Computed values

With r²SCAN+D3(BJ), we obtain for CdCN$_{2}$ [R$\bar{3}$m] (sheared by +1.2% between the [11$\bar{2}$0] and [1$\bar{1}$00] axes) a static k value of 11.
Calculations on Ni2AgAu [P2/m] with MS-PBEl yield a ΔE$_{f}$ of 0.2 eV/atom.
With DFT-r2SCAN, we obtain for YIr [P63/mmc] (remark: doubtful: two programs disagree under PBEsol) a c lattice constant of 5.310 angstrom and an average Ir-site bond length (2 nearest neighbors) of 2.655 angstrom.
With r²SCAN-L, we obtain for ordered Zr$_{0.5}$Ti$_{0.5}$C [P4/mmm] a V/N of 12 Å³/atom.
Calculations on TaRhAu2 [P4/mmm] with DFT-r2SCAN yield a basal-plane ρλ of 9.801 10⁻¹⁶ Ω m² and a ρ × λ parallel to the c axis of 8.204 10⁻¹⁶ Ω m².
Calculations on Ga$_{4}$Al$_{2}$PAs$_{5}$ [Pmm2] with GFN1-xTB (tight binding) yield a V/N of 23 Å³/atom.
With MACE-MPA-0 (machine-learned potential), we obtain for Ag$_{2}$O [Pnma] a V/N of 15 Å³/atom. As measured, Ag2O (Pn-3m) has a volume of 17.98 Å³/atom (diffraction).
Calculations on NaScTe$_{2}$ [R3m] with DFT-PBEsol yield a ΔE$_{f}$ of -1.1 eV/atom.
Calculations on Bi2O2Se [I4/mmm] (+3% biaxial strain in the (100) plane) with DFT-r2SCAN yield a lowest ω$_{opt}$(Γ) (< 0 if imaginary) of -57.71 cm^-1.
Calculations on Pt$_{2}$RuSc$_{3}$ [P4/mmm] with DFT-PBEsol yield a basal-plane ρλ of 12.14 10⁻¹⁶ Ω m², a ρ × λ parallel to the c axis of 22.52 10⁻¹⁶ Ω m², a ν (Hill average) of 0.335, a longitudinal wave speed c$_{L}$ in a polycrystal of 4.774 km s⁻¹, an isotropic aggregate V$_{S}$ of 2.380 km s⁻¹ and a θ$_{D}$^el of 310.8 K.
With BEEF-vdW, we obtain for LaFBrI [R3m] (remark: doubtful) a hole eff. mass (directional harmonic avg.) of 1.022 mₑ.
Calculations on Au$_{2}$MoNb$_{2}$ [I4/mmm] with DFT-HSE06 yield a density of states within about 0.2 eV of the Fermi energy of 0.422 states/eV per atom.
Calculations on ordered Ba$_{0.75}$Ca$_{0.25}$S [Cmmm] with DFT-r2SCAN yield a theoretical band gap of 2.5 eV.
With DFT-HSE06, we obtain for GaSrP [P4/nmm] (remark: without LO-TO splitting) a highest phonon wavenumber at q = 0 (without LO–TO splitting) of 396 cm^-1.
With DFT-HSE06, we obtain for Pt$_{2}$NaSe$_{3}$ [R$\bar{3}$m] a lowest ω$_{opt}$(Γ) (< 0 if imaginary) of 60.26 cm^-1.
With mBEEF, we obtain for GaCoOsHf [F$\bar{4}$3m] (lattice fixed to that of HfFeCoGa) a density of states within about 0.2 eV of the Fermi energy of 0.156 states/eV per atom, an average v$_{F}$ of 2.129 10⁵ m/s and a highest spin moment of any atom of 0.000 μ_B.